DFT results

According to r²SCAN, K2LaNb5O15 (P4/mbm) (-3.6% biaxial strain in the (001) plane) has a volume of 12.8 Å³/atom. In experiments on La2RhIn8 (P4/mmm), the volume is 24.77 Å³/atom (293 K, diffraction). At the PET-OMat-S (machine-learned potential) level, La2RhIn8 (P4/mmm) shows a volume of 25.7 Å³/atom. According to HSE, Ca3Sc2O6 (I4/mmm) has a volume of 13.8 Å³/atom. According to SOGGA, Ta3CrAl2C2 (P3m1) has a volume of 13.3 Å³/atom. According to r²SCAN, Sc3In3SnSe8 (R-3m) has a volume of 27.1 Å³/atom. According to SevenNet-0 (machine-learned potential), BaScB2O6 (R-3) (-2% uniaxial strain along [1-100]) has a volume of 13.6 Å³/atom. In the lab, unstrained V3Au (Pm-3m) shows a volume of 15.57 Å³/atom (diffraction). At the r²SCAN level, A15 V3Au (under uniaxial strain of -1% in the [001] direction) shows a volume of 14.1 Å³/atom. According to TPSS, ScHfTaO6 (P-31c) has a volume of 12.2 Å³/atom. At the r²SCAN level, Ir3CuAl4 (P2/m) shows a volume of 13.6 Å³/atom. At the PET-OMat-S (machine-learned potential) level, Ti2CrCoPt2Al2 (Pmmm) (under uniaxial strain of -0.75% in the [100] direction) shows a volume of 14.1 Å³/atom. At the SevenNet-l3i5 (machine-learned potential) level, Ta5WMo6 (Immm) shows a volume of 16.8 Å³/atom. According to r²SCAN, Ir2Ni2Ge3Si (Pm) (+1.5% (010) biaxial strain) has a volume of 14.5 Å³/atom. As measured, unstrained La6UO12 (R-3) has a volume of 16.62 Å³/atom (diffraction). According to GGA-PBEsol, La6UO12 (R-3) (+1.5% (0001) biaxial strain) has a volume of 16.5 Å³/atom. At the HSE level, Hg2Cd2S2TeSe (P4/mmm) shows a volume of 23.3 Å³/atom. As measured, K2PdF6 (P-3m1) has a volume of 14.68 Å³/atom (diffraction). At the GGA-PBEsol level, K2PdF6 (Fm-3m) shows a volume of 15.5 Å³/atom. According to PET-OMat-S (machine-learned potential), Pd3Ag2 (P4/mmm) has a volume of 16.2 Å³/atom. According to PET-MAD-S 1.6 (machine-learned potential), ZnSnP14 (Pnma) (under uniaxial strain of -1.5% in the [010] direction) has a volume of 21.2 Å³/atom. Experimentally, AgAlS2 (I-42d) at ambient pressure has a volume of 20.80 Å³/atom (diffraction). At the HSE level, chalcopyrite silver aluminum sulfide (I-42d) (at 2 gigapascals) shows a volume of 20.8 Å³/atom. According to r²SCAN, BaInAlO4 (I4mm) has a volume of 13.1 Å³/atom. At the r2SCAN+rVV10 level, μ-Nb7Co6 shows a volume of 14.0 Å³/atom. At the HSE level, RbSeO2F (P2_1/m) shows a volume of 21.3 Å³/atom. At the rev-vdW-DF2 level, Zr4S6SeTe (P3m1) shows a volume of 23.6 Å³/atom. According to PET-OMat-S (machine-learned potential), LaPdCuZn (R3m) has a volume of 20.4 Å³/atom. Experimentally, NbNi3 (Pmmn) has a volume of 12.44 Å³/atom (diffraction). At the r2SCAN+rVV10 level, NbNi3 (Pmmn) shows a volume of 11.9 Å³/atom. According to PET-OMat-S (machine-learned potential), Bi2SbS4 (Imma) has a volume of 27.1 Å³/atom. According to HISS, Mo4Cu3 (Fmmm) (remark: doubtful: it relaxed to a cell whose proportions differ from the given one's by over 8%) has a volume of 13.9 Å³/atom. According to MS1, ZnCdAl4O8 (F-43m) (at 8 gigapascals) has a volume of 9.7 Å³/atom. At the optB88-vdW level, TlAu2Sb (P4/mmm) shows a volume of 25.0 Å³/atom. According to r2SCAN+D3(BJ), W3TaS2Se4Te2 (P3m1) (4% unlike-species pairs, P3m1 ordering) has a volume of 21.3 Å³/atom. According to SCAN, Hf3Pt2NiSi3 (P3m1) has a volume of 17.3 Å³/atom. At the r²SCAN level, TiPt2Al (Fm-3m) shows a volume of 15.2 Å³/atom. According to SevenNet-l3i5 (machine-learned potential), PdAuSb2 (P-3m1) (at 2 gigapascals) has a volume of 22.2 Å³/atom.